DFT results

At the r2SCAN level, TiSbS2 in R-3m shows a B_0 of 74 GPa.

When Zn3LaP3 (hexagonal ScAl3C3-type, P63/mmc) is measured, the band gap is 0.4 eV (powder, UV-Vis diffuse reflectance). According to HSE06, Zn3LaP3 in P6_3/m, hexagonal has a theoretical direct band gap of 1.48 eV and a theoretical band gap including spin-orbit coupling of 1.08 eV.

According to r2SCAN, ZrCuAgZn in F-43m has an average QTAIM atomic volume of Zr of 14.5 Å³, an average QTAIM atomic volume of Cu of 15.3 Å³, an average QTAIM atomic volume of Ag of 18.7 Å³ and an average QTAIM atomic volume of Zn of 15.2 Å³.

According to HSE06, YbBi2O4Cl in P4/mmm has a theoretical direct band gap of 2.75 eV.

According to r2SCAN, TaSrS3 in Pnma, orthorhombic has a modulus of the tantalum nuclear quadrupole coupling e²Qq/h of 1083 MHz and a highest-frequency Ta NQR line of 228 MHz.

According to HSE06, IrLa3S2 in I4/mmm, tetragonal has a theoretical energy gap of 0.00 eV.

At the r2SCAN level, SnGa3Ni2La2 in Cmmm, orthorhombic shows a minimum nickel–gallium bond distance d_min of 2.41 Å, a minimum nickel–tin bond distance d_min of 2.55 Å and a minimum lanthanum–gallium bond distance d_min of 3.27 Å.

At the r2SCAN level, GaMg4 in Imma, orthorhombic shows a ratio of absorption cross-section to particle volume for a small sphere suspended in water at wavelengths of 400 to 700 nm of 5.2 μm²/μm³ and a ratio of absorption cross-section to particle volume for a small sphere suspended in water at wavelengths of 700 to 1350 nm of 1.7 μm²/μm³.

According to r2SCAN+rVV10, HgLa5Te4 in I4/m, tetragonal has an average QTAIM atomic volume of La of 24.8 Å³, an average QTAIM atomic volume of Hg of 42.4 Å³ and an average QTAIM atomic volume of Te of 42.4 Å³.

According to r2SCAN, Sr3Ga3Al2 in Cmcm has an imaginary part of the dielectric constant due to interband transitions at 3 eV of 16 and an imaginary part of the dielectric constant due to interband transitions at 5 eV of 4.2.

At the r2SCAN+U level, ScMoO4 in Pbcn shows a K/G of 2.17, a speed of sound (longitudinal) of 7.78 km s⁻¹, a transverse speed of sound of 4.16 km s⁻¹, a mean sound speed of 4.64 km s⁻¹, a Debye temperature (Θ_D) of 612 K and an amorphous limit of the lattice thermal conductivity of 1.8 W/(m K).

According to r2SCAN, PdAu3 in I4/mmm has an average interband dielectric loss factor ε″ over the 800–2500 nm band of 14.